Within rVV10, B-site Zn (site 2 of 2) in BS$_2$ [No. 14] (sublattice concentration 1/8) is found to have a total spin moment m$_s$ of the cell of 0.998 Bohr magnetons and a highest spin magnetic moment among all atomic sites of 0.234 Bohr magnetons.
Within r2SCAN, In-site Ga (site 7 of 7) in In$_7$NP$_3$As$_3$ [No. 44] (sublattice concentration 1/14) is found to have an energy of substitution of -0.18 eV.
Within HSE06, Co substituting for Ni in MgIrNiGa [F-43m] (1 in 8) (remark: doubtful: it includes the strain energy of another functional's geometry) is found to have an energy of substitution of 0.58 eV.
Within rev-vdW-DF2, Ga$_7$Te$_{10}$ [No. 155] (remark: doubtful: it includes the strain energy of another functional's geometry) is found to have a formation energy per atom of -0.30 eV atom⁻¹. When it is measured, the formation enthalpy is -958 kJ/mol (relying on a tabulated enthalpy of Ga₂Te₃, at 298 K, by the electromotive force method).
Ga substituting for Ge in orthorhombic Cu2GeSe3 [Imm2] (1 in 5) was studied in HSE06, where its density of electronic states g(E) within roughly 0.4 eV on either side of the Fermi level equals 0.159 states/eV per atom.
The (001) surface of V3Cr2 [I4/mmm] (21.8 Å film) was studied in PBEsol, where its work function equals 4.07 eV.
A neutral missing Ca atom in CaZnGe [No. 194] (24-atom host supercell) was studied in vdW-DF3-opt2, where its density of electronic states g(E) within roughly 0.4 eV on either side of the Fermi level equals 0.397 states/eV per atom.
A neutral missing Hf atom in Hf$_2$ZrTiO$_8$ [No. 111] (vs. pure elements, 24 atoms/cell) was studied in PBEsol, where its formation enthalpy equals 16.75 eV.
La substituting for Ba (site 1 of 2) in 6H-BaRuO3 [P63/mmc] (1 in 6) was studied in HSE06 (remark: doubtful), where its density of electronic states g(E) within roughly 0.4 eV on either side of the Fermi level equals 0.255 states/eV per atom.
BaP$_2$O$_4$H$_4$ [No. 68] was studied in HSE06+D3(BJ), where its calculated largest energy gap near the Fermi level equals 6.567 eV and its calculated energy of the lowest unoccupied state relative to the highest occupied state equals 6.567 eV.
Within r2SCAN+SOC, a neutral Ti antisite on the Pd site in TiPdCuIn [No. 216] (vs. pure elements, 32 atoms/cell) (remark: doubtful: it includes the strain energy of another functional's geometry) is found to have a formation enthalpy of 1.96 eV.
The (101) face of Mg$_4$SnSb [No. 123] (7.8-Å-thick slab) was studied in HSE06, where its work function equals 3.66 eV.
A neutral Ag antisite on the Cu site (next to 2 Ag, 6 Cu and 4 Pd) in Pd$_2$AgCu$_5$ [No. 139] (32-atom host supercell) was studied in HSE12, where its density of electronic states g(E) within roughly 0.4 eV on either side of the Fermi level equals 0.212 states/eV per atom.
Within HISS, the (100) face of FeSO$_4$ [No. 31] (8.9-Å-thick slab) (remark: not the ground state) is found to have a total magnetic moment per atom of 0.67 μB per atom.
Within PBEsol, the (110) face of NaCNS [No. 62] (9.6-Å-thick slab) is found to have a surface energy σ of 0.23 J/m2.
Within PET-OMAD-S+D3(BJ) (machine-learned potential), Ag$_2$Al$_2$STe$_3$ [No. 1] is found to have a volume per atom of 25.9 Å^3/atom.